Computed values

In the lab, In1 S1 (Pnnm) at ambient pressure shows a volume of 23.29 Å³/atom (diffraction). When In1 S1 (I4/mmm, no. 139) (at 1 GPa) is calculated with DFT-r2SCAN, the volume per atom is 22.0 A^3/atom.
In the lab, Na2 S4 Sn1 Zn1 (tetragonal, I-4) shows a band gap of 3.1 eV. We ran r2SCANh on Na2 S4 Sn1 Zn1 (I-42m, no. 121) and found that its computed band gap is 2.51 eV.
We ran DFT (LDA) on Ca2 O3 Zn1 (Immm, no. 71) and found that its G_Hill is 47.94 GPa, its Hill-averaged Young's modulus is 129.2 GPa, its Hill-averaged Poisson ratio is 0.347, its longitudinal sound velocity v_l (polycrystalline) is 6.750 km/s and its transverse wave speed c_T in a polycrystalline solid is 3.264 km/s.
We ran vdW-DF-C09 on Lu3 O1 Rh1 (R-3c, no. 167) and found that its density of states within about 0.2 eV of the Fermi energy is 0.869 states/eV per atom.
When Bi1 Cs1 Sr1 (P4/nmm, no. 129) (at 3 GPa) is calculated with DFT-HSE06, the computed band gap is 1.72 eV.
We ran PET-OMat-S (machine-learned potential) on Al4 As1 In1 Sb4 (I-4, no. 82) (at 1 GPa) and found that its G_Hill is 27.04 GPa, its Hill-averaged Young's modulus is 69.46 GPa, its elastic constant C11 is 83.61 GPa, its elastic constant C12 is 35.31 GPa, its elastic constant C13 is 41.81 GPa and its elastic constant C33 is 78.81 GPa.
When Ca1 H2 (Fm-3m, no. 225) (+1% biaxial strain in the (001) plane, other dimensions held) is calculated with PET-MAD-S 1.6 (machine-learned potential), the strain energy per atom is 0.789 meV atom⁻¹ and the average in-plane stress (tensile positive) is 0.985 GPa.
When Cd1 Cl6 Rh1 (R-3, no. 148) is calculated with DFT-PBEsol, the E_f is -0.70 eV per atom.